Crystal, Symmetry, Method, Result, experimental value
Cs2K4BiP, "P4/mmm, No. 123", r2SCAN+rVV10, volume 36.7 Å3/atom, -
Cs3As7, "R3, No. 146", HSE06, theoretical min. direct gap 1.44 eV, -
Cs2NaLaP2, P-4m2, r2SCAN, density 3.90 g/cm³; ΔE vs. competing phases -23 meV per atom; energy of cohesion 3.06 eV per atom, -
CaAl2Se4, "Cccm, No. 66", r2SCAN+rVV10, density 3.90 g/cm³; ΔE vs. competing phases 6 meV per atom; energy of cohesion 4.32 eV per atom, -
CsVF3, "P6_3/mmc, No. 194", r2SCAN+U, density 4.35 g/cm³, -
K2RhAs2, "Cmcm, No. 63", PBEsol, density 4.17 g/cm³; DOS at the Fermi level 0.64 per eV per atom, -
ZnCo2F6, "Immm, No. 71", r2SCAN+rVV10, shear modulus 41 GPa; Young's modulus E 114 GPa, -
KBaFe4O8, "R3, No. 146", r2SCAN, density 4.20 g/cm³; ΔE vs. competing phases 75 meV per atom; energy of cohesion 5.01 eV per atom; DOS at the Fermi level 0.24 per eV per atom, -
Rb3CuC4, "I-4m2, No. 119", r2SCAN, volume 26.5 Å3/atom, -
CsNaO, "P4/nmm, No. 129", PBE, volume 24.5 Å3/atom, -
BiBr (bismuth(I) bromide), "C2/m, No. 12", PBE, theoretical energy gap 0.86 eV, -
cubic potassium germanium fluoride, -, r2SCAN, formation enthalpy -2.99 eV per atom, "K2GeF6 (P-3m1): formation enthalpy = -2603 kJ/mol (at 298 K, by solution calorimetry)"
Ta3I7, "C2/m, No. 12", r2SCAN+rVV10, theoretical energy gap 0.94 eV, -
TlAl2AsO6, "P312, No. 149", r2SCAN+rVV10, formation enthalpy -2.26 eV per atom, -
Y4Cu3Ge5, "P-6m2, No. 187", r2SCAN, DOS at the Fermi level 0.44 per eV per atom, -
Na2GeN2, "C2/c, No. 15", HSE06, theoretical energy gap 2.73 eV, -
BaMgSnS4, "Ama2, No. 40", r2SCAN+rVV10, formation enthalpy -1.44 eV per atom, -
Sr3Cd2As4, "C2/m, No. 12", r2SCAN, volume 26.9 Å3/atom, -
TmAu3, "Cmcm, No. 63", PBE, shear modulus 26.4 GPa; Young's modulus E 73 GPa, -
Sr2CuFe2N3, "C2/c, No. 15", PBE, formation enthalpy -0.48 eV per atom, -
Co8Ni3Cu3, R-3m, r2SCAN, volume 10.8 Å3/atom, -
BaIrGe3, "I4mm, No. 107", r2SCAN, volume 21.3 Å3/atom, -
Li3Co3Te2O12, "P-1, No. 2", r2SCAN+U, formation enthalpy -1.47 eV per atom, -
CrSBr (chromium thiobromide), "Pmmn, No. 59", PBE, formation enthalpy -0.77 eV per atom, -